With r2SCAN, we obtain for Mg7NiO8 (No. 123) a largest spin moment on one atom of 1.690 μB.

Calculations on a (100) slab of BaCoCuF6 (No. 5) (slab thickness = 11.2 Å) with r2SCAN yield a largest spin moment on one atom of 2.812 μB.

Calculations on CoO (No. 186) with TASK (remark: not the ground state) yield a largest spin moment on one atom of 2.584 μB. As measured, CoO (rock salt, Fm-3m) has an ordered moment of 3.7 μB (for Co).

Calculations on Ag2FeO8RbV2 (No. 147) with vdW-DF2 (remark: not the ground state) yield a largest spin moment on one atom of 3.900 μB. When it is measured, the ordered moment is 3.3 μB (for Fe, 1.5 K, neutron powder diffraction).